DFT results

hafnium tantalum boride (HfTaB2) (space group #123), in the unit cell of HfTaC2
functional: rSCAN
electronic DOS in a window of about ±0.2 eV centered on the Fermi energy: 0.272 states/eV per atom
average band velocity magnitude at EF: 8.732 10⁵ m/s

AgCCd2Cl (space group #25), ordered variant in Pmm2
functional: r²SCAN
energy relative to the P4mm ordering: 1.628 meV/atom

cadmium zinc selenide (CdZn2Se3) (space group #156), P3m1 ordered phase, 17% dissimilar pairs
functional: GGA-PBE
ΔEf: -0.66 eV atom⁻¹

cubic CaTiO3 (space group Pm-3m)
functional: GGA-PBEsol
B0: 189 GPa
experiment: CaTiO3 (perovskite, Pnma): bulk modulus = 177 GPa (adiabatic aggregate value)

Tl3AsSe3 (space group R3m)
functional: GGA-PBEsol
average volume per atom: 27.8 Å³ per atom
experiment: volume = 28.50 Å³/atom (diffraction)

Ge6SSe2Te3 (space group #5)
functional: MACE-MPA-0 (machine-learned potential)
remark: without LO-TO splitting
maximum zone-center phonon frequency (no LO-TO splitting): 226 1/cm

NdV4FeTl7 intermetallic (space group #44)
functional: GGA-PBE
average volume per atom: 21.6 Å³ per atom

BiRuO3 (space group R3c)
functional: MACE-MPA-0 (machine-learned potential)
Voigt–Reuss–Hill shear modulus: 36.32 GPa
Young's modulus (Voigt–Reuss–Hill average): 99.23 GPa
C11: 211.4 GPa
C12: 155.1 GPa
C13: 92.65 GPa
C33: 116.0 GPa

Ta2NbN3 (space group R32), +1.6% biaxial strain in the (10-10) plane
functional: r²SCAN
average volume per atom: 11.1 Å³ per atom

CdZnSe2 (space group P-4m2)
functional: Stillinger-Weber (force field)
average volume per atom: 25.1 Å³ per atom

WMoN2 (space group P-3m1), +0.8% biaxial strain in the (10-10) plane
functional: WC
average volume per atom: 10.1 Å³ per atom

ordered Sc0.5Ga0.5N (space group #156), in the unit cell of AlGaN2
functional: GGA-PBE
theoretical smallest valence-to-conduction band gap at the same k-point: 3.209 eV

AuReO4 (space group I41/a)
functional: GGA-PBEsol
remark: doubtful: it relaxed to a cell whose proportions differ from the given one's by over 8%
ΔEf: -1.05 eV atom⁻¹

Fe5Pd3Pt2 intermetallic (space group #166)
functional: MACE-MPA-0 (machine-learned potential)
C11: 228.1 GPa
C12: 162.3 GPa
C13: 87.78 GPa
C33: 266.8 GPa
C44: -26.89 GPa

C3Si6Sn (space group #8), applied [100]–[010] shear of +5.4%
functional: GGA-PBEsol
electronic DOS in a window of about ±0.2 eV centered on the Fermi energy: 0.223 states/eV per atom
ΔE vs. the undeformed cell: 6.143 meV/atom
shearing stress: 2.717 GPa

beta-disodium disulfide
functional: PBE+D3(BJ)
reciprocal of the direction-averaged inverse hole effective mass: 0.964 m0